(CH6N3)(C3H2O5N5)·H2O (P-1): calculated and measured properties

Volume
- calculated, r²SCAN+rVV10: 8.55 Å³/atom
- expt.: 9.00 Å³/atom (150 K, diffraction)